Simulation summary

HSE06@PBE run on ordered CdS0.5Se0.5 [P3m1], pressure: 1.5 GPa finished: calculated band gap = 1.67 eV
HSE06@PBE run on Sn2PbBaO6 [P4/mmm] finished: calculated band gap = 2.85 eV
PBE0 run on InBNP [P3m1], pressure: 8 GPa finished: calculated band gap = 1.53 eV
GLLB-SC run on NbAlSr2O6 [P4/mmm], +1.6% biaxial strain parallel to (001), zero out-of-plane strain finished: calculated band gap = 2.26 eV
optB88-vdW run on TiSe2 [Pa-3], pressure: 2 GPa finished: calculated band gap = 0.00 eV; vs expt.: TiSe2 (1T, normal state (1x1x1), P-3m1) at ambient pressure: band gap 0.08 eV (300 K, ARPES)
HSE run on SnSi2O6 [C222] finished: calculated band gap = 5.36 eV
GGA-PBEsol run on Al3Ta2C4 [P63/mmc], +2% biaxial strain parallel to (11-20), zero out-of-plane strain finished: calculated band gap = 0.00 eV
PBEsol+D3(BJ) run on InGa3Te2Se2 [P3m1], -4.5% biaxial strain in the (0001) plane finished: calculated band gap = 0.00 eV
GW (G0W0@PBE) run on ordered In0.5Ga0.5N [P3m1], [0001], [1-100] shear strain component = +1.2% finished: calculated band gap = 0.95 eV; vs expt.: In0.5Ga0.5N (alloy, wurtzite, P63mc): band gap 1.75 eV (film, 295 K, optical absorption)
HSE run on ordered Ba0.5Sr0.5TiO3 [Pmm2] finished: calculated band gap = 3.25 eV; vs expt.: Ba0.5Sr0.5TiO3 (alloy, Pm-3m): optical gap 3.2 eV (film, spin-coated at 8000 rpm on Si, annealed at 850 C, Tauc plot from reflectance)
GGA-PBEsol run on BaSi2 [P6/mmm], pressure: 2 GPa finished: calculated band gap = 0.00 eV; vs expt.: BaSi2 (Pnma) at ambient pressure: band gap 1.24 eV (diffuse reflectance)
HSEsol run on In7P5As2 [C2], C2 chemical order, 43% hetero-pairs finished: calculated band gap = 0.95 eV
HSE06@PBE run on ZnCaCl4, 2D sheet, at the lattice parameters of CaCdCl4 finished: calculated band gap = 5.13 eV
GGA-PBEsol run on Al2Ga2InYP6 [Cm] finished: calculated band gap = 1.19 eV
r²SCAN run on SnPtS4 [P2/m], -1.5% biaxial strain in the (001) plane (remark: doubtful: the k-points may have missed a band edge, or a crossing of bands) finished: calculated band gap = 0.82 eV
MS2 run on CsCl-type AuMg finished: calculated band gap = 0.00 eV
PBE+D3(BJ) run on CuPt-ordered InP0.5As0.5, +1% uniaxial strain parallel to [0001] finished: calculated band gap = 0.00 eV
r²SCAN run on Ni3Cu [P-6m2] finished: calculated band gap = 0.00 eV
GGA-PBE run on CuSr2Cl4I2 [I4/mmm], pressure: 4.5 GPa finished: calculated band gap = 0.00 eV
HSEsol run on PbHgSSe [P3m1] finished: calculated band gap = 0.93 eV
BLYP run on BiSb5Se2Te7, sheet finished: calculated band gap = 0.72 eV
GGA-PBEsol run on Pt6MgCaO8 [Pm-3], +1% (110) biaxial strain finished: calculated band gap = 0.00 eV
LDA run on Ge4N4OS [Cm], +2% uniaxial strain along [010], other dimensions held finished: calculated band gap = 2.51 eV
TPSS run on BiTlTe2 [R-3m] finished: calculated band gap = 0.43 eV
GGA-PBEsol run on Al2GaAs3 [P3m1], +1.5% (0001) biaxial strain finished: calculated band gap = 0.77 eV
GGA-PBEsol run on ordered Hf0.5Zr0.5Se2 [I-4m2], +1.5% uniaxial strain parallel to [001] finished: calculated band gap = 0.00 eV
HSE06@PBE run on ferroelectric TaLiO3 finished: calculated band gap = 5.65 eV; vs expt.: band gap 4.7 eV
r2SCAN+rVV10 run on LiSbO2 [P3m1], pressure: 2 GPa (remark: doubtful: it relaxed to a cell whose proportions differ from the given one's by over 8%) finished: calculated band gap = 1.86 eV
HSE06@PBE run on ordered KCl0.75Br0.25 [Pmmm] finished: calculated band gap = 6.02 eV
HSE06@PBE run on Au3CsSe2 [P-3m1] finished: calculated band gap = 2.09 eV
GGA-PBEsol run on InLi3 [Pm-3m] finished: calculated band gap = 0.00 eV
WC run on NiLaO3 [R-3c] finished: calculated band gap = 0.00 eV; vs expt.: band gap 0 eV (a metal, no gap)